DFT results

Q: What does r2SCAN+rVV10 give for Ti6O (0001) [P-31c]/SiO2 (101) [I-42d]?
A: The shortest nearest-neighbour distance across the interface is 2.08 Å.

Task: estimate the r2SCAN+rVV10 result for 1L-PtTe2/1L-MoSe2.
Answer: binding energy per unit area 15.8 meV/Å^2, van der Waals gap 3.61 Å and interface dipole Δ -0.0669 eV

Q: What does r2SCAN+rVV10 with HSE06 band edges give for the TiS3 (101) [P21/m]/In2O3 (100) [Ia-3] interface, coincidence cell 2?
A: The E_v(TiS3) - E_v(In2O3) is 2.14 eV and the E_c(TiS3) - E_c(In2O3) is 0.626 eV.

Task: estimate the r2SCAN with HSE06's edges result for TlS (Fm-3m) (partner: SrTiO3(001), face: (1 0 0)).
Answer: n-type Schottky barrier height on SrTiO3(001) (r2SCAN with HSE06 band edges) 1.04 eV and Φ_Bp on SrTiO3(001) (r2SCAN, HSE06 band edges) 2.30 eV

Task: estimate the r2SCAN+rVV10 result for C (0001) [P63/mmc]/TaO2 (100) [P42/mnm].
Answer: work of interfacial separation 0.266 J/m2, shortest nearest-neighbour distance across the interface 3.00 Å and contact potential difference Φ(C) − Φ(TaO2) -0.224 eV

Task: estimate the DFT-r2SCAN result for Fe2Co3B2 (I41/amd).
Answer: misfit strain for the best simple symmetry-preserving match to GaAs(001) 1.6 %

Task: estimate the r2SCAN+rVV10 with HSE06 band edges result for the ZrO2 (101) [P42/nmc]/NiBr2 (0001) [R-3m] interface.
Answer: E_v(ZrO2) - E_v(NiBr2) -0.618 eV and E_c(ZrO2) - E_c(NiBr2) 1.79 eV

Task: estimate the r2SCAN+rVV10 with HSE06 band edges result for the LiBr (110) [Fm-3m]/ErNiSb (110) [F-43m] interface (remark: 4f levels left out).
Answer: E_v(LiBr) - E_v(ErNiSb) -3.99 eV and E_c(LiBr) - E_c(ErNiSb) 1.75 eV

Q: What does DFT-r2SCAN give for inverse perovskite Ca3OSn?
A: The E_form is -1.81 eV per atom.

Task: estimate the r2SCAN+rVV10 result for Pm-3m Rb3AuO(100) on Fm-3m RbF(100).
Answer: work of interfacial separation 0.294 J/m2, shortest nearest-neighbour distance across the interface 2.73 Å and interface dipole Δ 0.266 eV

Q: What does r2SCAN+rVV10 give for K3Sb (0001) [P63/mmc]/RbH (100) [Fm-3m]?
A: The work of interfacial separation is 0.212 J/m2, the shortest nearest-neighbour distance across the interface is 2.69 Å and the interface dipole Δ is 0.512 eV.

Q: What does DFT-r2SCAN give for D03 Fe3Ga?
A: The cell volume per atom is 12.2 Å^3/atom.
When Fe3Ga (Pm-3m) is measured, the volume is 12.67 Å³/atom (diffraction).